Task: estimate the r²SCAN result for orthorhombic B2 Mn2 Pt1 (Cmmm).
Answer: density ρ 10.15 g/cm^3, decomposition energy (negative if stable) 26 meV per atom, crystal binding energy relative to isolated atoms 5.39 eV per atom and D(EF) 0.16 per eV per atom

Task: estimate the r²SCAN+U+rVV10 result for triclinic Cu9 O10 (P-1).
Answer: density ρ 6.16 g/cm^3 and decomposition energy (negative if stable) 75 meV per atom

Task: estimate the r²SCAN+rVV10 result for monoclinic B13 Li3 N13 (Pm).
Answer: density ρ 2.23 g/cm^3, decomposition energy (negative if stable) 25 meV per atom, crystal binding energy relative to isolated atoms 6.40 eV per atom and D(EF) 0.04 per eV per atom

Task: estimate the r²SCAN result for trigonal O6 Ta2 Zn1 (P-31m).
Answer: density ρ 8.40 g/cm^3, decomposition energy (negative if stable) 50 meV per atom and crystal binding energy relative to isolated atoms 6.57 eV per atom

Q: What does r²SCAN+rVV10 give for orthorhombic As2 S1 Th2 (Pnma)?
A: The density ρ is 8.34 g/cm^3, the decomposition energy (negative if stable) is 103 meV per atom, the crystal binding energy relative to isolated atoms is 6.07 eV per atom and the D(EF) is 0.08 per eV per atom.

As measured, Mn3B4 (Immm) has a density of 6.12 g/cm³.
Q: What does r²SCAN give for Mn3B4 (Immm)?
A: The density ρ is 6.05 g/cm^3, the decomposition energy (negative if stable) is 17 meV per atom, the crystal binding energy relative to isolated atoms is 5.30 eV per atom and the D(EF) is 0.26 per eV per atom.

Q: What does r²SCAN+U give for 4H-SrMnO3?
A: The density ρ is 5.42 g/cm^3 and the decomposition energy (negative if stable) is -31 meV per atom.

Q: What does r²SCAN give for trigonal Ag9 Li7 Pt2 Sn6 (P3m1)?
A: The density ρ is 8.42 g/cm^3, the decomposition energy (negative if stable) is 31 meV per atom, the crystal binding energy relative to isolated atoms is 3.13 eV per atom and the D(EF) is 0.25 per eV per atom.

Task: estimate the r²SCAN result for orthorhombic Ga1 La3 Pd1 (Cmmm).
Answer: density ρ 6.89 g/cm^3, decomposition energy (negative if stable) 59 meV per atom, crystal binding energy relative to isolated atoms 4.33 eV per atom and D(EF) 1.26 per eV per atom

Q: What does r²SCAN give for hexagonal Sn4 Y5 (P63/mcm)?
A: The density ρ is 6.14 g/cm^3, the decomposition energy (negative if stable) is 70 meV per atom, the crystal binding energy relative to isolated atoms is 4.56 eV per atom and the D(EF) is 0.55 per eV per atom.

Q: What does r²SCAN+rVV10 give for orthorhombic Cr5 Mo1 O24 Sc4 (P21212)?
A: The density ρ is 2.81 g/cm^3, the decomposition energy (negative if stable) is 0 meV per atom and the crystal binding energy relative to isolated atoms is 5.70 eV per atom.

Q: What does r²SCAN+rVV10 give for ScAsO3 (R-3)?
A: The density ρ is 3.87 g/cm^3, the decomposition energy (negative if stable) is 59 meV per atom and the crystal binding energy relative to isolated atoms is 5.72 eV per atom.

Q: What does r²SCAN give for trigonal Al4 C4 Hf1 (P-3m1)?
A: The density ρ is 5.29 g/cm^3, the decomposition energy (negative if stable) is 12 meV per atom, the crystal binding energy relative to isolated atoms is 6.09 eV per atom and the D(EF) is 0.12 per eV per atom.

In the lab, Y2O3 (C2/m) shows a density of 5.43 g/cm³ (monoclinic). In the lab, Y2O3 (Ia-3) shows a cohesive energy of 7.21 eV per atom (with the zero-point motion left in, extrapolated to 0 K, from enthalpies of formation and atomisation).
Q: What does r²SCAN give for monoclinic Y2O3?
A: The density ρ is 5.45 g/cm^3, the decomposition energy (negative if stable) is 34 meV per atom and the crystal binding energy relative to isolated atoms is 7.19 eV per atom.

Q: What does r²SCAN give for orthorhombic Al2 Cu1 Li1 S4 (Cmc21)?
A: The density ρ is 2.77 g/cm^3 and the crystal binding energy relative to isolated atoms is 4.26 eV per atom.

Task: estimate the r²SCAN+rVV10 result for Li8Ba3Ca3Si4N12 (C2).
Answer: density ρ 3.96 g/cm^3, decomposition energy (negative if stable) 23 meV per atom and crystal binding energy relative to isolated atoms 4.54 eV per atom

Task: estimate the r²SCAN result for orthorhombic Ag1 Al1 S6 Te2 Zn6 (Fmm2).
Answer: density ρ 4.56 g/cm^3, decomposition energy (negative if stable) 67 meV per atom and crystal binding energy relative to isolated atoms 3.14 eV per atom

Measurements on Be1 Po1 (sphalerite, F-43m) find a density of 7.3 g/cm³.
Task: estimate the r²SCAN result for hexagonal Be1 Po1 (P63mc).
Answer: density ρ 7.16 g/cm^3, decomposition energy (negative if stable) 6 meV per atom and crystal binding energy relative to isolated atoms 3.11 eV per atom

Task: estimate the r²SCAN result for rhombohedral Be14 Cu6 Sc6 Zn3 (R-3m).
Answer: density ρ 4.55 g/cm^3, decomposition energy (negative if stable) 12 meV per atom, crystal binding energy relative to isolated atoms 3.87 eV per atom and D(EF) 0.32 per eV per atom

Q: What does r²SCAN give for tetragonal Al16 Pd7 Ti6 (I4mm)?
A: The density ρ is 5.35 g/cm^3, the decomposition energy (negative if stable) is 31 meV per atom, the crystal binding energy relative to isolated atoms is 4.60 eV per atom and the D(EF) is 0.26 per eV per atom.

Q: What does r²SCAN give for tetragonal Ag1 Mn2 Ru1 (P4/mmm)?
A: The density ρ is 8.89 g/cm^3, the decomposition energy (negative if stable) is 33 meV per atom, the crystal binding energy relative to isolated atoms is 3.98 eV per atom and the D(EF) is 0.59 per eV per atom.

Task: estimate the r²SCAN result for rhombohedral N3 Sc2 Ti2 (R-3m).
Answer: density ρ 4.57 g/cm^3, decomposition energy (negative if stable) 46 meV per atom, crystal binding energy relative to isolated atoms 6.37 eV per atom and D(EF) 0.38 per eV per atom

Task: estimate the r²SCAN result for orthorhombic Ag1 P1 Se1 (Pnma).
Answer: density ρ 5.29 g/cm^3, decomposition energy (negative if stable) 62 meV per atom, crystal binding energy relative to isolated atoms 3.01 eV per atom and D(EF) 0.14 per eV per atom

Q: What does r²SCAN give for tetragonal S1 Zr1 (P4/nmm)?
A: The density ρ is 5.68 g/cm^3, the decomposition energy (negative if stable) is 197 meV per atom, the crystal binding energy relative to isolated atoms is 5.99 eV per atom and the D(EF) is 0.67 per eV per atom.

Task: estimate the GGA-PBEsol result for InTi4NbO4Te2 (P4/mmm).
Answer: density ρ 5.93 g/cm^3, decomposition energy (negative if stable) 79 meV per atom and D(EF) 0.39 per eV per atom

Task: estimate the r²SCAN result for rhombohedral B9 Mo2 P13 (R3m).
Answer: density ρ 3.75 g/cm^3, crystal binding energy relative to isolated atoms 5.06 eV per atom and D(EF) 0.185 per eV per atom

Task: estimate the r²SCAN result for orthorhombic Ge1 Sn1 Th1 (Cmcm).
Answer: density ρ 9.08 g/cm^3, decomposition energy (negative if stable) -28 meV per atom, crystal binding energy relative to isolated atoms 5.02 eV per atom and D(EF) 0.34 per eV per atom

Q: What does r²SCAN+rVV10 give for orthorhombic Ba2 H4 Ni1 (Pnma)?
A: The density ρ is 5.21 g/cm^3, the decomposition energy (negative if stable) is -4 meV per atom and the crystal binding energy relative to isolated atoms is 3.24 eV per atom.

Task: estimate the r²SCAN+rVV10 result for orthorhombic Ga1 Li1 S3 Si3 Zn1 (Pmc21).
Answer: density ρ 3.00 g/cm^3, decomposition energy (negative if stable) 20 meV per atom and crystal binding energy relative to isolated atoms 4.06 eV per atom

Measurements on SnTe (Fm-3m) find a density of 6.45 g/cm³ (cubic) and a cohesive energy of 568 kJ/mol (heats of formation).
Task: estimate the r²SCAN+rVV10 result for rock-salt SnTe.
Answer: density ρ 6.45 g/cm^3, decomposition energy (negative if stable) -39 meV per atom and crystal binding energy relative to isolated atoms 3.27 eV per atom

Task: estimate the r²SCAN+rVV10 result for orthorhombic As3 Cd2 Ga3 Se2 (Imm2).
Answer: density ρ 5.51 g/cm^3 and crystal binding energy relative to isolated atoms 3.16 eV per atom

Task: estimate the r²SCAN+rVV10 result for IrF3 (Im-3).
Answer: density ρ 8.06 g/cm^3, decomposition energy (negative if stable) 55 meV per atom and crystal binding energy relative to isolated atoms 4.05 eV per atom